First-principles data

| crystal | space group | theory | formation energy per atom [eV atom⁻¹] | lab value |
|---|---|---|---|---|
| monoclinic palladium disulfide (PdS₂) | Cc | r2SCAN+rVV10 | -0.3 | PdS2 (Pbca): formation enthalpy = -78 kJ/mol, or -0.27 eV per atom (give or take 0.044, at 298 K) |
| Rb2U3O10 | I4/mmm | r2SCAN | -3.0 | - |
| monoclinic Ra₂AcTaO₆ | C2/m | r2SCAN | -3.3 | - |
| tetragonal Ti₆AgZn₂ | I4/mmm | r2SCAN | -0.1 | - |
| Mn2TaAs2F3 | C2 | PBE0 | -1.6 | - |
| orthorhombic Tl₂Be₃S₄ | C222 | r2SCAN+rVV10 | -0.9 | - |
| monoclinic Ni₃O₄ | C2/m | r2SCAN+U | -0.9 | - |
| orthorhombic Ca₂AgSi₃ | Fmmm | r2SCAN | -0.5 | - |
| tetragonal KTcN₂ | P4₁2₁2 | r2SCAN+rVV10 | -0.3 | - |
| KAgHgI4 | I-4 | r2SCAN+rVV10 | -0.6 | - |
| orthorhombic Ca₂IrAlP₂ | Ibam | vdW-DF3-opt2 | -0.8 | - |
| orthorhombic NaFe₅O₈ | Pmna | r2SCAN+U | -1.7 | - |
| tetragonal lanthanum copper oxytelluride (LaCuOTe) | P4/nmm | PBE | -1.9 | - |
| Y4Sn3 | I-43d | PBE | -0.8 | - |
| orthorhombic Ba₂BiH | Pnma | r2SCAN+rVV10 | -1.0 | - |
| tetragonal MgZrBi | P4/nmm | PBE | -0.4 | - |